{"formula": "MgHg3S2Te2", "sg": "Cm", "xc": "hybrid DFT (HSE06)", "mean atomic volume [Å3/atom]": 30.0}
{"formula": "Mn3Fe2Co2", "sg": "R-3m", "xc": "MEAM (force field)", "mean atomic volume [Å3/atom]": 11.8}
{"formula": "Ag8Cu", "sg": "P-31m", "xc": "DFT-PBEsol", "mean atomic volume [Å3/atom]": 16.1}
{"formula": "Ir4CuAl2Ga", "sg": "Fmm2", "xc": "PET-OMAD-S (machine-learned potential)", "mean atomic volume [Å3/atom]": 13.3}
{"formula": "Cu6BiAsS8", "sg": "F-43m", "xc": "DFT-PBEsol", "mean atomic volume [Å3/atom]": 19.0}
{"formula": "VCo3", "sg": "Pm-3m", "xc": "DFT (r2SCAN)", "mean atomic volume [Å3/atom]": 10.5, "measured": "VCo3 (P6/mmm): volume 11.21 Å³/atom (diffraction)"}
{"formula": "UNI", "sg": "P4/nmm", "xc": "SevenNet-l3i5 (machine-learned potential)", "mean atomic volume [Å3/atom]": 26.0, "measured": "volume 24.43 Å³/atom (diffraction)"}
{"formula": "full-Heusler NbNi2Sn", "xc": "DFT-PBEsol", "mean atomic volume [Å3/atom]": 14.3, "measured": "volume 14.74 Å³/atom (diffraction)"}
{"formula": "Al5P2Sb3", "sg": "Imm2", "xc": "DFT-PBEsol", "mean atomic volume [Å3/atom]": 25.4}
{"formula": "Fr5AuBr4", "sg": "I4/mmm", "xc": "DFT-PBEsol", "mean atomic volume [Å3/atom]": 48.8}
{"formula": "Ag4AlGa3Te8", "sg": "Cm", "xc": "DFT (r2SCAN)", "mean atomic volume [Å3/atom]": 31.0}
{"formula": "ZrRhCuSi2", "sg": "I-4m2", "xc": "PET-MAD-S 1.6 (machine-learned potential)", "mean atomic volume [Å3/atom]": 14.7}
{"formula": "Ba4Ni4SiGe7", "sg": "Cm", "xc": "PET-OMat-S (machine-learned potential)", "mean atomic volume [Å3/atom]": 22.0}
{"formula": "Hf2NbGe", "sg": "P4/mmm", "xc": "MACE-MPA-0 (machine-learned potential)", "mean atomic volume [Å3/atom]": 19.0}
{"formula": "BaCF", "sg": "C2/m", "xc": "r2SCAN+rVV10", "remark": "doubtful: the cell isn't fully relaxed", "mean atomic volume [Å3/atom]": 21.1}
{"formula": "Sr2Ni3", "sg": "P-3m1", "xc": "MACE-MPA-0 (machine-learned potential)", "mean atomic volume [Å3/atom]": 24.5}
{"formula": "Mg2SnGeN4", "sg": "Pc", "xc": "hybrid DFT (HSE06)", "mean atomic volume [Å3/atom]": 12.7}
{"formula": "Sc2Fe3RuC2P2", "sg": "Cm", "xc": "DFT (r2SCAN)", "mean atomic volume [Å3/atom]": 12.1}
{"formula": "La4H3FCl8", "sg": "Imm2", "xc": "HSE06+D3", "mean atomic volume [Å3/atom]": 23.6}
{"formula": "Hg4Si3GeS4", "sg": "Cm", "xc": "DFT-PBEsol", "mean atomic volume [Å3/atom]": 21.0}
{"formula": "EuCoRuSi2", "sg": "I-4m2", "xc": "DFT-PBEsol", "mean atomic volume [Å3/atom]": 15.9}
{"formula": "Ti2Co2Cu", "sg": "P4/mbm", "xc": "DFT (r2SCAN)", "mean atomic volume [Å3/atom]": 13.0}
{"formula": "NpAsS", "sg": "P4/nmm", "xc": "PET-OMat-S (machine-learned potential)", "mean atomic volume [Å3/atom]": 20.1}
{"formula": "Sc3ZrO6", "sg": "P21/m", "xc": "DFT-PBEsol", "mean atomic volume [Å3/atom]": 10.9}
{"formula": "SnPtTe4", "sg": "P2/m", "xc": "SG4", "mean atomic volume [Å3/atom]": 26.5}
{"formula": "BaSr2Cu3As3", "sg": "R32", "xc": "DFT-PBEsol", "mean atomic volume [Å3/atom]": 22.6}
{"formula": "Na2LiCoH6", "sg": "P-3m1", "xc": "MACE-MPA-0 (machine-learned potential)", "mean atomic volume [Å3/atom]": 10.5}
{"formula": "magnesium cyanamide", "sg": "Pnma", "xc": "hybrid DFT (HSE06)", "mean atomic volume [Å3/atom]": 10.6}
{"formula": "GaAl3N3P", "sg": "Pm", "xc": "DFT-PBEsol", "mean atomic volume [Å3/atom]": 12.7}
{"formula": "K4Hf3TiS8", "sg": "R-3m", "xc": "DFT (r2SCAN)", "mean atomic volume [Å3/atom]": 21.6}
{"formula": "Sc2HfIn3", "sg": "P4/mmm", "xc": "r2SCAN+rVV10", "mean atomic volume [Å3/atom]": 21.6}
{"formula": "Zr2Pt2GaBi", "sg": "I-42d", "xc": "r2SCAN+D3(BJ)-ATM", "mean atomic volume [Å3/atom]": 21.2}